Simulation summary

MACE-MPA-0 (machine-learned potential) predicts that tetragonal NbCo2Al in P4/mmm, no. 123 has a C44 of 87.46 GPa, a polycrystalline Poisson's ratio ν (Hill average) of 0.311, a longitudinal acoustic velocity (polycrystalline average) of 6.484 km s⁻¹, a transverse wave speed c_T in a polycrystalline solid of 3.394 km s⁻¹ and a Θ_D (elastic) of 480.3 K. PET-MAD-S 1.6 (machine-learned potential) predicts that tetragonal PbSi7 in I-42m, no. 121 has a C44 of 55.73 GPa, a polycrystalline Poisson's ratio ν (Hill average) of 0.252, a longitudinal acoustic velocity (polycrystalline average) of 5.995 km s⁻¹, a transverse wave speed c_T in a polycrystalline solid of 3.451 km s⁻¹ and a Θ_D (elastic) of 405.7 K. RPBE+SOC predicts that rock-salt ZrN has a C44 of 114.5 GPa, a polycrystalline Poisson's ratio ν (Hill average) of 0.250, a longitudinal acoustic velocity (polycrystalline average) of 7.775 km s⁻¹, a transverse wave speed c_T in a polycrystalline solid of 4.486 km s⁻¹ and a Θ_D (elastic) of 642.1 K. In the lab, it shows a C44 of 138 GPa (295 K, neutron scattering), a Poisson's ratio of 0.26 and a Debye temperature of 515 K (calorimetric). MACE-MPA-0 (machine-learned potential) predicts that MgZn4CoO6 in P3m1 (remark: not the ground state) has a C44 of 37.84 GPa. GGA-PBEsol predicts that NbAs in I41md (on the lattice of NbP) has a C44 of 86.94 GPa, a polycrystalline Poisson's ratio ν (Hill average) of 0.321, a longitudinal acoustic velocity (polycrystalline average) of 6.794 km s⁻¹, a transverse wave speed c_T in a polycrystalline solid of 3.490 km s⁻¹ and a Θ_D (elastic) of 466.3 K. When unstrained NbAs (Weyl semimetal phase, I41md) is measured, the Debye temperature is 450 K (single crystal, calorimetric, thermal relaxation calorimetry). PBE+D3(BJ) predicts that antifluorite Li2Se in Fm-3m has a C44 of 32.22 GPa, a polycrystalline Poisson's ratio ν (Hill average) of 0.200, a longitudinal acoustic velocity (polycrystalline average) of 5.051 km s⁻¹, a transverse wave speed c_T in a polycrystalline solid of 3.093 km s⁻¹ and a Θ_D (elastic) of 397.5 K. PET-MAD-S 1.6 (machine-learned potential) gives trigonal AuGaSeTe in P3m1, no. 156 a C44 of 1.04 GPa and a polycrystalline Poisson's ratio ν (Hill average) of 0.429. GGA-PBEsol gives InBPAs in R3m a C44 of 42.13 GPa, a polycrystalline Poisson's ratio ν (Hill average) of 0.267, an estimated Vickers hardness (empirical correlation) of 6.841 GPa, a longitudinal acoustic velocity (polycrystalline average) of 5.333 km s⁻¹, a transverse wave speed c_T in a polycrystalline solid of 3.008 km s⁻¹ and a Θ_D (elastic) of 372.1 K. EAM (force field) predicts that rhombohedral W4Ti in R-3m, no. 166 has a C44 of 117.4 GPa. SevenNet-0 (machine-learned potential) gives hexagonal ZrSiC2 in P63mc, no. 186 a C44 of 41.31 GPa, a polycrystalline Poisson's ratio ν (Hill average) of 0.349, a longitudinal acoustic velocity (polycrystalline average) of 7.726 km s⁻¹, a transverse wave speed c_T in a polycrystalline solid of 3.722 km s⁻¹ and a Θ_D (elastic) of 524.7 K. MACE-MPA-0 (machine-learned potential) gives rhombohedral Mg2TiGeO6 in R3, no. 146 a C44 of 69.95 GPa, a polycrystalline Poisson's ratio ν (Hill average) of 0.278, a longitudinal acoustic velocity (polycrystalline average) of 7.932 km s⁻¹, a transverse wave speed c_T in a polycrystalline solid of 4.401 km s⁻¹ and a Θ_D (elastic) of 669.5 K. PET-OMAD-S (machine-learned potential) gives rhombohedral CsGeBr3 in R3m, no. 160 a C44 of 10.88 GPa, a polycrystalline Poisson's ratio ν (Hill average) of 0.220, a longitudinal acoustic velocity (polycrystalline average) of 2.424 km s⁻¹, a transverse wave speed c_T in a polycrystalline solid of 1.452 km s⁻¹ and a Θ_D (elastic) of 148.4 K.